Calculated properties

Ir-Rh-Co-Al compound IrRh<sub>3</sub>Co<sub>4</sub>Al<sub>8</sub> in P4/mmm by GGA-PBEsol → volume per atom 12.3 Å³/atom
WC-type HfS in P-6m2 by MACE-MPA-0 (machine-learned potential) → volume per atom 17.2 Å³/atom
Ta<sub>3</sub>MoN<sub>4</sub> (tantalum molybdenum nitride) in P2/m by GGA-PBEsol → volume per atom 10.4 Å³/atom
Ti-Nb compound TiNb<sub>2</sub> in I4/mmm by MACE-MPA-0 (machine-learned potential) → volume per atom 18.1 Å³/atom
Ni-Pt-Al compound NiPt<sub>7</sub>Al<sub>4</sub> in Pm by GGA-PBEsol → volume per atom 14.1 Å³/atom
Ba-Ca-Sn compound BaCa<sub>2</sub>Sn in Cmcm by PET-OMAD-S (machine-learned potential) → volume per atom 38.1 Å³/atom
VTe4 in P4/mcc by GGA-PBEsol → volume per atom 27.1 Å³/atom
La5NS4 in R-3m by GGA-PBEsol → volume per atom 23.0 Å³/atom
ScZr2Zn3 in P4/mmm by GGA-PBEsol → volume per atom 17.8 Å³/atom
Ti-In compound TiIn in Pmma by r2SCAN+SOC → volume per atom 19.1 Å³/atom
CaLaAgTe3 in Cmcm by r²SCAN → volume per atom 32.1 Å³/atom
Co3Si in I4/mcm by SevenNet-0 (machine-learned potential) (remark: doubtful) → volume per atom 10.6 Å³/atom
NbTe3 in P21/m by rev-vdW-DF2 → volume per atom 27.1 Å³/atom
Ca2 Si1 Te4 in Cmmm by PET-OMat-S (machine-learned potential) → volume per atom 34.6 Å³/atom
BaSnO<sub>3</sub> (barium tin oxide) in R-3c by GGA-PBEsol → volume per atom 14.1 Å³/atom [expt.: BaSnO3 (Pm-3m): volume = 13.87 Å³/atom (diffraction)]
Rh2AsBi in P21/c by PET-OMat-S (machine-learned potential) → volume per atom 18.9 Å³/atom